Calculated properties

At the rev-vdW-DF2 level, a sheet of 1T-titanium(IV) selenide (P-3m1) (1 layer) shows a density of states within about 0.2 eV of the Fermi level of 0.309 states/eV per atom.

At the LDA level, a neutral Cu interstitial in Hf3N4 (I-43d) (28-atom cell) shows a calculated widest gap near the Fermi level of 1.538 eV and a calculated gap between filled and empty levels of 0.000 eV. Experimentally, undoped Hf3N4 (cubic (c-Hf3N4), I-43d) has a band gap of 1.8 eV.

At the GGA-PBEsol level, the (010) surface of orthorhombic Ti2HfCN2 (Immm) (4.4 Å film) shows a work function of 2.70 eV.

According to GGA-PBEsol, the (11-20) surface of trigonal Hg3SeTe2 (P3m1) (4.5 Å film) has a mean distance to the nearest neighbour of 2.671 Å, a distance between the film's outermost nuclei of 2.946 Å and a shortest distance between two atoms of 2.579 Å.

According to LDA, the (001) surface of monoclinic AgCu6 (C2/m) (17.2 Å film) (remark: doubtful: it includes the strain energy of another functional's geometry) has a surface energy of 2.62 J/m2.

According to PW91, the (10-10) surface of wurtzite aluminium nitride (P63mc) (13.5 Å film) (remark: doubtful: it includes the strain energy of another functional's geometry) has a surface energy of 2.19 J/m2.

At the r²SCAN level, the (11-20) surface of InGa4As4Sb (R3m) (4.1 Å film) shows an ionization potential of 5.32 eV.

At the LDA level, tetragonal MoSiC2 (P-4m2) shows a density of states within about 0.4 eV of the Fermi level of 0.633 states/eV per atom.

According to GGA-PBEsol, a neutral Au vacancy in orthorhombic AuCuAl4 (Cccm) (36-atom cell) has a mean outward shift of the defect site's first shell of neighbours of -0.126 Å and a largest shift of a host atom of 0.151 Å.

At the LDA level, rock-salt lead monoselenide (Fm-3m) shows a volume of 27.4 Å³/atom. When PbSe (Fm-3m) is measured, the volume is 28.45 Å³/atom (120 K, diffraction).

At the GGA-PBE level, the (10-10) surface of CsCdBr3 (P63/mmc) (13.2 Å film) shows a surface energy of 0.08 J/m2.

At the r²SCAN level, Se on the Cl site in a sheet of cadmium dichloride (1 in 24) shows a calculated widest gap near the Fermi level of 2.955 eV and a calculated gap between filled and empty levels of 0.882 eV.

According to GGA-PBEsol, a neutral Sr self-interstitial in trigonal SrAl2Si2 (P-3m1) (30-atom cell) has a density of states within about 0.4 eV of the Fermi level of 0.201 states/eV per atom.

According to GGA-PBE, the (010) surface of orthorhombic zirconium diphosphide (Pnma) (3.5 Å film) has a mean distance to the nearest neighbour of 2.353 Å, a distance between the film's outermost nuclei of 2.177 Å and a shortest distance between two atoms of 2.238 Å.

At the vdW-DF-cx level, Pt on the Fe site (12-fold site) in tetragonal diiron arsenide (P4/nmm) (1 in 16) (remark: doubtful: it includes the strain energy of another functional's geometry) shows a substitution energy of 0.31 eV.

At the MACE-MPA-0+D3(BJ) (machine-learned potential) level, the (010) surface of monoclinic ordered In0.4Ga0.6As (Cm) (4.1 Å film) shows a surface energy of 0.66 J/m2.

According to GGA-PBE, trigonal Li5Al4 (P-3m1) has a density of states within about 0.2 eV of the Fermi level of 0.147 states/eV per atom.

According to r²SCAN, monoclinic RuCo2NiSi8 (Cm) has a density of states within about 0.4 eV of the Fermi level of 0.319 states/eV per atom.

At the GGA-PBE level, Cd substituting for Mg in wurtzite MgTe (P63mc) (1 in 18) shows a calculated widest gap near the Fermi level of 2.229 eV and a calculated gap between filled and empty levels of 2.229 eV. As measured, undoped MgTe (β, wurtzite, P63mc) has a band gap of 3.49 eV (direct).

At the r²SCAN level, a sheet of monoclinic SnPtS4 (C2/m) (1 layer) (remark: doubtful: it includes the strain energy of another functional's geometry) shows a formation energy of -0.50 eV/atom.

At the rev-vdW-DF2 level, monoclinic NbSeSBr2 (Cm) (remark: doubtful: it includes the strain energy of another functional's geometry) shows an energy of mixing from NbSe2Br2 and NbS2Br2 in the C2/m structure of 5.805 meV/atom.

At the AM05 level, a neutral W vacancy in trigonal WTiN2 (P-3m1) (36-atom cell, from the pure elements) (remark: doubtful: it includes the strain energy of another functional's geometry) shows a formation energy of 2.01 eV.

According to rev-vdW-DF2, a sheet of PdSeO3 (P21/m) (2 layers) has a hole mass (harmonic mean over directions) of 1.827 m_e.

At the GGA-PBE level, trigonal Sn3Hf3S6Te4Se2 (P3) (remark: doubtful: it includes the strain energy of another functional's geometry) shows a formation energy of -0.74 eV/atom.